{"compound": "wittichenite (Cu3BiS3)", "method": "revTPSS", "remark": "it relaxed far from the starting structure", "E_form [eV atom⁻¹]": -0.14, "measured": "formation enthalpy -209.9 kJ/mol, or -0.3108 eV/atom (298 K, EMF)"}
{"compound": "α-VIr", "space_group": "Cmmm", "method": "SCAN", "V spin moment [μ_B]": 0.00}
{"compound": "CsCl-type IrSc", "method": "r²SCANh", "V/N [A^3/atom]": 16.5, "measured": "volume 16.48 Å³/atom (diffraction)"}
{"compound": "orthorhombic FeSi2", "method": "r²SCAN+D4", "calculated electronic band gap [eV]": 0.97, "measured": "band gap 0.83 eV (β, single crystal, indirect, p-type, extrapolated to 0 K, exciton binding energy of 12.6 meV assumed, optical absorption)"}
{"compound": "Na2CdGe2S6", "space_group": "Cc", "method": "PBE+D3", "E_form [eV atom⁻¹]": -0.71}
{"compound": "Mn5Si3-type Y5Si3", "method": "RPBE", "V/N [A^3/atom]": 25.3}
{"compound": "RuO2", "space_group": "P42/mnm", "method": "r²SCAN0", "calculated electronic band gap [eV]": 2.06, "measured": "band gap 0 eV (rutile, metallic, no gap)"}
{"compound": "A15 Nb3Pb", "space_group": "Pm-3n", "method": "OFR2", "unit-cell edge length a [angstrom]": 5.329, "measured": "a = 5.27 Å (diffraction)"}
{"compound": "rhombohedral Sb2Te3", "space_group": "R-3m", "method": "LDA", "V/N [A^3/atom]": 30.7, "measured": "volume 31.97 Å³/atom (302 K, diffraction)"}
{"compound": "altaite (PbTe)", "method": "r²SCAN-L", "V/N [A^3/atom]": 35.2, "measured": "volume 33.73 Å³/atom (diffraction)"}
{"compound": "chalcopyrite AlCuS2", "method": "r²SCANh", "calculated electronic band gap [eV]": 3.01, "measured": "band gap 3.5 eV (optical absorption and thermoreflectance)"}
{"compound": "CsYTe3O8", "space_group": "R-3", "method": "HSE06, corrected for spin-orbit coupling", "calculated minimum direct band gap [eV]": 4.74}
{"compound": "rhombohedral KIO3", "space_group": "R3m", "method": "PBE+D3", "calculated electronic band gap [eV]": 2.29, "measured": "KIO3 (P1): optical gap 4.02 eV (single crystal, 298 K, optical absorption edge)"}
{"compound": "Cd4P2I3", "space_group": "No. 61", "system": "structure relaxed with r2SCAN+rVV10", "method": "mBJ", "calculated electronic band gap [eV]": 2.30}
{"compound": "Ni2NbSn", "space_group": "Fm-3m", "method": "B3LYP", "unit-cell edge length a [angstrom]": 6.215, "measured": "a = 6.156 Å (diffraction)"}
{"compound": "BN", "space_group": "F-43m", "method": "LDA", "high-frequency relative permittivity": 4.57, "measured": "electronic permittivity 4.5"}